Computed values

AlRh₂W (No. 123), biaxial ε_∥ = -1%, (100) plane | SCAN | volume: 13.4 Å3/atom
Pb₄PdPtSr₂ (No. 38) | DFT (r2SCAN) | volume: 26.9 Å3/atom
Al₃ScN₄ (No. 160), biaxial ε_∥ = -1.5%, (11-20) plane | hybrid DFT (HSE06) | volume: 11.1 Å3/atom
Ag4HF3 (Pm-3m) | hybrid DFT (HSE06) | volume: 14.8 Å3/atom
Sr2In (P-62m) | WC | volume: 38.5 Å3/atom
NbGe (Immm), -0.75% uniaxial strain along [100] | DFT (r2SCAN) | volume: 17.6 Å3/atom
thoreaulite (Ta₂SnO₆) | PET-OMat-S (machine-learned potential) | volume: 13.4 Å3/atom; vs lab value: Ta2SnO6 (Cc): volume 12.85 Å³/atom (diffraction)
N (No. 4) | DFT-LDA (remark: doubtful) | volume: 16.9 Å3/atom
TiVMo2N4 (P3m1) | optPBE-vdW | volume: 9.8 Å3/atom
NiPd₃Fe₃Mn (No. 25), biaxial ε_∥ = +2.4%, (001) plane | SevenNet-l3i5 (machine-learned potential) | volume: 13.6 Å3/atom
Ge₃Se₂Te (No. 156) | r²SCAN+rVV10 | volume: 24.2 Å3/atom
C2H6Cl5SeTa (Cmc21) | r²SCAN+D3(BJ) | volume: 17.2 Å3/atom
Pt₂YGe₂ (No. 129), at 9 GPa | DFT (PBEsol) | volume: 17.0 Å3/atom
Sn₂TiS₃Se₃ (No. 146), under uniaxial strain of +2% in the [11-20] direction | rev-vdW-DF2 | volume: 23.9 Å3/atom
Pb₂Mg₂SSe₃ (No. 156) | MS1 | volume: 31.4 Å3/atom
VRu7 (P-6m2) | DFT (PBEsol) | volume: 13.3 Å3/atom
CuAgBa₂Te₂F₂ (No. 115) | DFT (r2SCAN) | volume: 24.1 Å3/atom
Sc₄TeSe₅ (No. 5), under uniaxial strain of +2.4% in the [100] direction | PET-OMat-S (machine-learned potential) | volume: 25.8 Å3/atom
CoTa₄ (No. 87) | DFT (r2SCAN) | volume: 16.8 Å3/atom
Au₂Cu₂Ni₅ (No. 71) | PET-OMat-S (machine-learned potential) | volume: 12.6 Å3/atom
In3Au2P5 (P4/mmm) | PET-OMat-S (machine-learned potential) | volume: 21.7 Å3/atom
Ag₃Ta₅ (No. 12), biaxial ε_∥ = +1.6%, (010) plane | DFT (r2SCAN) | volume: 18.1 Å3/atom
Cu₂FeSc₈ (No. 12) | MACE-MPA-0 (machine-learned potential) | volume: 20.1 Å3/atom
FeSeO (No. 14), at 10 GPa | SOGGA | volume: 11.0 Å3/atom